We ran DFT (PBEsol) on TiNbBa2O6 (P4/mmm, tetragonal) and found that its a-axis lattice constant is 4.038 Å, its c is 8.066 Å, its volumetric mass density is 6.458 g/cc, its mean nearest-neighbour distance is 2.174 Å, its minimum first-shell distance around Ti is 2.016 Å and its longest Ti–neighbour distance in the first coordination sphere is 2.019 Å.
We ran rSCAN on Mo3ReS8 (Imm2) and found that its D(E) averaged from about 0.4 eV below to about 0.4 eV above EF is 0.228 states/eV per atom.
When TlZnGe (P63mc, hexagonal) is calculated with PET-MAD-S 1.6 (machine-learned potential), the VRH shear modulus G is 9.65 GPa, the VRH Young's modulus is 26.91 GPa, the elastic stiffness coefficient c11 is 82.70 GPa, the elastic stiffness coefficient c12 is 38.46 GPa, the elastic stiffness coefficient c13 is 21.32 GPa and the elastic stiffness coefficient c33 is 63.36 GPa.
We ran SevenNet-l3i5+D3(BJ) (machine-learned potential) on MoSSe (P-6m2) (remark: without LO-TO splitting) and found that its highest phonon wavenumber at q = 0 (without LO–TO splitting) is 461 cm⁻¹. Experimentally, MoSSe (P3m1) has a highest zone-centre phonon of 442 cm⁻¹ (film, 1 layer, 10 K, Raman).